DFT results

When Ni<sub>2</sub>Pd<sub>3</sub>PtSi<sub>3</sub> (space group No. 38) (+3% uniaxial strain along [100]) is calculated with MS2, the density of states within about 0.2 eV of the Fermi level is 0.221 states/eV per atom.
We ran LDA on ordered WS<sub>1.5</sub>Se<sub>0.5</sub> (space group No. 156) (at 1.5 GPa) and found that its computed smallest direct gap is 1.551 eV.
We ran r2SCAN on BSb (space group F-43m) (remark: without LO-TO splitting) and found that its top optical phonon is 598 cm-1.
We ran PBE on NiRuGe<sub>2</sub> (space group No. 4) (+1.5% biaxial strain in the (010) plane) and found that its longest distance from Ru to its first shell of neighbours is 3.039 Å and its strain normal to the (010) plane is -1.535 %.
We ran PBE on FeZrBa<sub>2</sub>O<sub>6</sub> (space group No. 225) and found that its largest spin moment on one atom is 3.141 μB.
We ran PBEsol on Co<sub>3</sub>Cu (space group No. 123) and found that its elastic constant C12 is 104.9 GPa, its elastic constant C13 is 183.5 GPa, its elastic constant C33 is 274.9 GPa, its elastic constant C44 is 143.2 GPa, its largest spin moment on one atom is 1.577 μB and its Drude plasma energy (mean over directions) is 6.233 eV.
When MgGeO<sub>2</sub> (space group No. 38) (at 15 GPa) is calculated with LDA, the computed band gap is 0.77 eV.
When fluorite calcium fluoride is calculated with PET-OMAD-S (machine-learned potential), the volume is 13.3 Å³/atom. When it is measured, the volume is 13.59 Å³/atom (diffraction).
When In<sub>5</sub>S<sub>5</sub>Cl (space group No. 11) is calculated with PBE (remark: doubtful: the k-points may have missed a band edge, or a crossing of bands), the hole mass (harmonic mean over directions) is 0.895 m_e.
When ordered In<sub>0.5</sub>Al<sub>0.5</sub>N (space group No. 156) (+0.5% biaxial strain in the (0001) plane) is calculated with PBE (remark: doubtful), the static permittivity is 11.3.
We ran r2SCAN on 2H-gold and found that its computed band gap is 0.00 eV. In experiments on Au (phase not stated), the band gap is 0 eV (a metal, no gap).
When ordered Ga<sub>2</sub>Se<sub>0.5</sub>Te<sub>2.5</sub> (space group No. 166) is calculated with rev-vdW-DF2, the density of states within about 0.2 eV of the Fermi level is 0.411 states/eV per atom.
We ran PBEsol on TaVSr<sub>2</sub>O<sub>6</sub> (space group No. 123) and found that its net moment is 0.19 μB/atom.
When TiPtSi (space group Pnma) is calculated with HSE06 (remark: doubtful: the step to a band edge, which was taken from another method's bands, may not hold here), the computed band gap is 0.00 eV.
When Ni<sub>3</sub>PdSi<sub>2</sub> (space group No. 164) (at 1.5 GPa) is calculated with PBEsol, the computed band gap is 0.00 eV.
We ran PET-OMat-S (machine-learned potential) on ZrSiC<sub>2</sub> (space group No. 8) (at 3 GPa) and found that its volume is 12.1 Å³/atom.
When antifluorite K2PtCl6 (space group Fm-3m) is calculated with TPSS, the mean electron mass is 0.84 m_e.
We ran PBE+D3(BJ) on ordered W<sub>0.5</sub>Mo<sub>0.5</sub>S<sub>1.75</sub>Se<sub>0.25</sub> (space group No. 6) (remark: doubtful: the k-points may have missed a band edge, or a crossing of bands) and found that its mean electron mass is 0.61 m_e.
When CaCNSb (space group No. 160) is calculated with vdW-DF-cx (remark: doubtful: it includes the strain energy of another functional's geometry), the energy of formation is -0.09 eV/atom.
We ran SevenNet-0 (machine-learned potential) on In5Al3P8 (space group R3m) (R3m order with 38% unlike pairs) and found that its volume is 24.2 Å³/atom.
When SiO2 (space group P6222) (+1.5% biaxial strain in the (11-20) plane) is calculated with r2SCAN, the computed smallest direct gap is 6.014 eV. In experiments on unstrained SiO2 (P42/mnm), the optical gap is 8.75 eV (single crystal, 290 K, optical absorption threshold).
We ran PBE+U on CsMn3As5O19 (space group Cm) and found that its volume is 15.7 Å³/atom.
When Al<sub>5</sub>YN<sub>6</sub> (space group No. 156) is calculated with HSE06@PBE, the computed band gap is 3.67 eV.
When InCuBaH<sub>6</sub> (space group No. 216) is calculated with PET-OMat-S (machine-learned potential), the bulk modulus is 49 GPa.
When YScO<sub>3</sub> (space group No. 155) is calculated with SevenNet-l3i5 (machine-learned potential), the lowest optical phonon at the zone centre (negative if imaginary) is 155.3 cm⁻¹.
We ran PBE on GaCuFeCr (space group No. 99) (at 12 GPa) and found that its volume is 12.0 Å³/atom.
When ZrSnO<sub>3</sub> (space group No. 221) is calculated with PBEsol, the energy of formation is -2.38 eV/atom.
We ran TPSS on an ultrathin sheet of SnS<sub>2</sub> (tin disulfide) (+3% biaxial strain in its plane) and found that its energy relative to the unstrained cell is 18.09 meV/atom and its mean in-plane stress, positive in tension is 2.298 N/m.
We ran rVV10 on NbTi<sub>3</sub>O<sub>8</sub> (space group No. 10) (+3% biaxial strain in the (100) plane, other dimensions held) and found that its computed band gap is 0.00 eV.
When NiMnF<sub>4</sub> (space group No. 65) (-2.4% uniaxial strain along [100]) is calculated with r2SCAN, the largest spin moment on one atom is 4.570 μB.
When L12 SnPt<sub>3</sub> is calculated with PBE, the elastic Debye temperature is 242.7 K.
We ran rVV10 on InGaSSe (space group P-6m2) and found that its lowest optical phonon at the zone centre (negative if imaginary) is 18.74 cm⁻¹.